First-principles data

crystal  symmetry  case  method  remark  result  observed
La2OSe2  P21/c  +1.6% biaxial strain in the (001) plane, other dimensions held  DFT (PBEsol)  -  theoretical E_gap 2.02 eV  -
Al3GaP4  P-43m  -0.8% biaxial strain in the (111) plane  DFT (PBE)  -  hole effective mass (harmonic mean over directions) 0.317 m_0; strain-induced change in total energy 1.618 meV per atom; average in-plane stress (tensile positive) -1.576 GPa  -
β-quartz SiO2  -  -  revPBE  doubtful: it includes the strain energy of another functional's geometry  ΔE_f -2.65 eV per atom  SiO2 (α-quartz, P3121): formation enthalpy -217 kcal/mol (298 K)
rocksalt CdSe  -  +2.4% uniaxial strain along [111]  DFT (PBEsol)  -  lowest zone-center optical phonon frequency (negative if imaginary) 99.03 cm-1  -
MoWO6  P4mm  -1.6% biaxial strain in the (001) plane  DFT (PBE)  -  average in-plane stress (tensile positive) -5.562 GPa  -
ordered Ga0.5Al0.5P  P-4m2, tetragonal  +0.5% biaxial strain in the (001) plane  DFT (PBE)  -  strain perpendicular to the (001) plane -0.456 %  -
wurtzite ZnSe  P6_3mc, hexagonal  -  LAK  -  average volume per atom 23.8 Å³ per atom  volume 22.39 Å³/atom (diffraction)
Al1 As5 Ga6 N2  Cm, monoclinic  -  GFN1-xTB (tight binding)  without LO-TO splitting  highest Γ-point phonon frequency 493 cm-1  -